DFT results

Ca1 Pb2 Sn1 (P4/mmm) | r2SCAN (remark: doubtful) | ⟨v_F⟩ 5.911 10⁵ m/s
wurtzite MgO (P63mc), +1.5% biaxial strain in the (0001) plane | PBE | strain energy 2.439 meV atom⁻¹ | mean in-plane stress (negative in compression) 1.871 GPa
Mn2 O9 Ta2 Zn2 (P-3c1) | PBE+U | theoretical k-mesh bandgap (can be wider than the actual bandgap, values under 0.1 eV given as 0) 2.31 eV
zinc-blende GaP (F-43m), +1.6% biaxial strain in the (001) plane | PBE | strain energy 4.063 meV atom⁻¹ | mean in-plane stress (negative in compression) 2.023 GPa
Nb1 Si1 (Cmmm) | PET-OMAD-S (machine-learned potential) (remark: without LO-TO splitting) | highest-frequency Γ mode without LO–TO splitting 396 1/cm
MgCdZnS3 (P3m1), +2.4% biaxial strain in the (0001) plane | r²SCAN+D3(BJ) | harmonic mean of the directional hole effective masses 0.566 m0
ordered Hg0.5Zn0.5Se0.5Te0.5 (R3m), +2.4% biaxial strain in the (0001) plane | PBEsol+D3(BJ) | average volume per atom 28.2 Å³/atom
C2 Nb1 V1 (Fd-3m) | PET-OMat-S (machine-learned potential) | ΔE_f -0.45 eV per atom
ordered In0.5Al0.5Sb (P-4m2) | GW (G0W0@LDA) | theoretical energy band gap 0.97 eV
Ag2 Ni1 Sn1 (P4/nmm), +3% biaxial strain in the (110) plane | PBE | average volume per atom 17.6 Å³/atom
rutile SnO2, +0.5% biaxial strain in the (001) plane | PBE | average volume per atom 12.7 Å³/atom [expt.: unstrained SnO2 (P42/mnm): volume 11.92 Å³/atom (diffraction)]
Co2 Mg1 O3 (Cmc21) | PBEsol | density 4.805 g cm⁻³ | avg. NN distance r_NN 1.899 angstrom | unit-cell parameter a 3.187 angstrom | b-axis length 16.18 angstrom | c-axis lattice parameter 5.100 angstrom | ⟨d_NN⟩ (Co site, 4-fold coordination) 1.949 angstrom
Mo1 N2 Ti1 (P-6), +4.5% biaxial strain in the (0001) plane | PET-OMat-S (machine-learned potential) | average volume per atom 11.3 Å³/atom
Au3 Cu3 In2 (Amm2) | PET-OMAD-S (machine-learned potential) | isotropic shear modulus μ (Hill approximation) 23.49 GPa | isotropic Young's modulus in the Voigt–Reuss–Hill (VRH) scheme 65.86 GPa
Mo1 Pd3 Si3 W2 (I4mm) | PBEsol | ΔE_f -0.10 eV per atom
ordered Zr0.25Ti0.75O2 (Cm), +1% uniaxial strain along [100] | PW91 | strain energy 0.349 meV atom⁻¹ | longitudinal stress in uniaxial tension (+) or compression (−) 0.874 GPa
Mn1 O3 Ti1 (R3c), -1.5% biaxial strain in the (0001) plane | PBEsol | net magnetization 0.00 μ_B/atom
ordered Sn0.25Si0.75 (P-4m2), +1.8% shear strain between [100] and [001] | PBEsol | avg. NN distance r_NN 2.427 angstrom | shortest center-to-vertex distance in the Si coordination polyhedron 2.383 angstrom | distance from Si to its farthest first-shell neighbor 2.566 angstrom
Bi2 Fe1 O6 Ru1 (R3) | r²SCAN+rVV10 | average DOS within approximately ±0.2 eV of the Fermi level 0.590 states/eV per atom | spin polarization P close to the Fermi level 1.63 % | maximum spin magnetic moment on a single atom 3.925 μ_B
15R-ZnS | r2SCAN | ΔE_f -0.98 eV per atom [expt.: ZnS (F-43m): formation enthalpy -206.1 kJ/mol]
KLaRu2O6 (P4/mmm), +4.5% shear strain between [100] and [001] | PBE | avg. NN distance r_NN 2.113 angstrom | shortest center-to-vertex distance in the Ru coordination polyhedron 1.882 angstrom | distance from Ru to its farthest first-shell neighbor 2.035 angstrom
Hf1 N3 Nb2 (P4/mmm), at 1.5 GPa | PET-OMAD-S (machine-learned potential) | average volume per atom 10.8 Å³/atom
Zn5S2Se3 (I-4m2), +1.5% biaxial strain in the (100) plane | Stillinger-Weber (force field) | average volume per atom 22.1 Å³/atom
Bi1 Hf2 Li1 O6 (Fm-3m) | LDA (remark: without LO-TO splitting) | highest-frequency Γ mode without LO–TO splitting 933 1/cm
S4 Sn1 V1, ultrathin sheet, +2% biaxial strain in its plane | PBEsol | average DOS within approximately ±0.2 eV of the Fermi level 0.412 states/eV per atom | spin polarization P close to the Fermi level 56.57 % | maximum spin magnetic moment on a single atom 0.621 μ_B | strain energy 7.609 meV atom⁻¹ | average in-plane stress (tensile positive) 1.657 N/m
ordered Hf0.5Zr0.5O2 (P-4m2) | revTPSS | electron effective mass 0.83 m0
B6 Fe18 Mn4 Mo1 (F-43m) | PBE | average volume per atom 10.1 Å³/atom
Gd1 Rh1 Sb2 (P4/nmm) | PBE+U | average volume per atom 23.5 Å³/atom
As1 B4 N3 (P-6m2) | WC | electron effective mass 0.07 m0
Pb1 S2 (I4/mcm), -0.5% biaxial strain in the (100) plane | SCAN | average volume per atom 23.4 Å³/atom
Al1 C2 Mo1 Ti2 (P63mc), -3% biaxial strain in the (11-20) plane | r2SCAN | strain along the (11-20) plane normal 1.770 %
CuAu-ordered GaP0.5As0.5 (P-4m2) | GW (G0W0@PBE) | theoretical energy band gap 1.66 eV [expt.: GaP0.5As0.5 (alloy, F-43m): band gap 2.05 eV]